DFT results

revPBE gives CdF2 [P42/mnm] an average volume per atom of 17 Å³ per atom. In the lab, CdF2 (Fm-3m) shows a volume of 13.03 Å³/atom (diffraction).

Stillinger-Weber (force field) gives Zn6HgTe7 [R3m] an average volume per atom of 29 Å³ per atom.

DFT-PBE predicts that NbCoAl2 [P4/mmm] (spin-unpolarized) (remark: doubtful: it includes the strain energy of another functional's geometry) has a relative energy (reference: run with ferromagnetic initial moments) of 24.13 meV per Co atom.

DFT-PBE predicts that ordered AlP0.5As0.25Sb0.25 [Pm] has a ΔEf of -0.4 eV atom⁻¹.

DFT (r2SCAN) gives AuCuSn8 [C222] an a of 6.409 Å, a cell parameter along the b axis of 12.00 Å, a unit-cell edge length c of 6.434 Å, a crystal density of 8.124 g/cc, a ⟨dNN⟩ of 2.796 Å and a distance from tin to the closest atom in its first coordination shell of 2.776 Å.

DFT-PBEsol gives NaCl-type lithium bromide a calculated energy band gap of 5.0 eV. When LiBr (Fm-3m) is measured, the band gap is 7.9 eV.

PBE+D3(BJ) gives ZrCl4 (zirconium tetrachloride) [P2/c] (remark: doubtful) an average volume per atom of 27 Å³ per atom. In the lab, it shows a volume of 27.82 Å³/atom (diffraction).

DFT-PBE gives ordered Ge0.25Si0.75O2 [P321] (P321 configuration, 50% heteroatomic pairs) a ΔEf of -2.5 eV atom⁻¹.

DFT-PBE predicts that Mg2Fe2SnSb [Pnma] has a maximum spin magnetic moment on a single atom of 2.360 μ_B.

SevenNet-0 (machine-learned potential) predicts that TiRh [Pm-3m] (lattice fixed to that of FeRh) has a C11 of 241.8 GPa, a C12 of 272.7 GPa and a C44 of 66.51 GPa.

DFT-PBEsol predicts that Bi3As5 [R3m] (remark: doubtful) has a DOS within ~0.2 eV of EF of 0.087 states/eV per atom.

PW91 gives Na3NbO8 [I-42m] (-1% (001) biaxial strain) a hole effective mass (harmonic mean over directions) of 5.896 mₑ.

WC gives a 2D sheet of Cu2Sb2Se5 a DOS within ~0.2 eV of EF of 0.627 states/eV per atom.

DFT-PBE predicts that GaP (gallium phosphide) [R-3m] has an average volume per atom of 21 Å³ per atom. Measurements on GaP (F-43m) find a volume of 20.24 Å³/atom (diffraction).

DFT-PBEsol predicts that δ-molybdenum mononitride [P63mc] (uniaxial strain ∥ [0001]: +1.5%) has an a of 5.661 Å, a unit-cell edge length c of 5.707 Å, a crystal density of 9.221 g/cc, a ⟨dNN⟩ of 2.139 Å, a distance from molybdenum to the closest atom in its first coordination shell of 2.122 Å and a longest Mo bond length in the first coordination shell of 2.219 Å. Experimentally, unstrained MoN (hexagonal) has a density of 9.2 g/cm³ (298 K). Experimentally, unstrained MoN (hexagonal, P63mc) has a = 5.725, c = 5.608 Å (superstructure cell with doubled axes).

DFT-PBEsol gives ferroelectric lithium niobate (remark: doubtful: it includes the strain energy of another functional's geometry) a ΔEf of -2.6 eV atom⁻¹. Experiment gives it a formation enthalpy of -1365.2 kJ/mol (hexagonal, 298 K).

DFT-PBE gives CrGeAs [Pbca] an a of 6.538 Å, a cell parameter along the b axis of 6.618 Å and a unit-cell edge length c of 9.745 Å.

PET-OMat-S (machine-learned potential) predicts that Ga7P2As5 [R3m] has a bulk modulus B of 64 GPa.

DFT-PBEsol predicts that PtS (platinum(II) sulfide) [P42/mmc] has a calculated Eg^dir of 0.524 eV. In experiments on PtS (P42/mmc), the band gap is 0.64 eV (tetragonal, B17, polycrystal, thermal gap, p-type).

r²SCAN+D3(BJ) gives ordered In0.5Ga0.5S0.125Se0.875 [P3m1] (+1.5% (0001) biaxial strain) a me* of 0.15 mₑ.

SCAN gives CsPbI2Br perovskite [P4/mmm] a ΔEf of -1.4 eV atom⁻¹.

DFT-PBEsol predicts that Fe (iron) [Fm-3m] (remark: doubtful) has a C44 of 278.6 GPa, a Poisson's ratio (Voigt–Reuss–Hill average) of 0.242, an aggregate compressional wave velocity VP of 7.838 km s⁻¹, a polycrystalline transverse sound velocity of 4.572 km s⁻¹ and a θD from elastic constants of 704.3 K. Experimentally, Fe (Im-3m) has a Poisson's ratio of 0.29 (Armco iron), a longitudinal speed of sound of 5950 m/s (293 K) and a transverse speed of sound of 3.26 km/s (polycrystal). Experimentally, Fe (α (bcc), Im-3m) has a Debye temperature of 470 K (ferromagnetic).

DFT (r2SCAN) predicts that NbAl [Cmmm] has a ΔEf of -0.3 eV atom⁻¹.

rVV10 gives Sc2Se2Te [R-3m] a Hill shear modulus of 18.13 GPa, a Young's modulus (Voigt–Reuss–Hill average) of 46.40 GPa, a C11 of 86.81 GPa, a C12 of 24.95 GPa and a C13 of 15.71 GPa.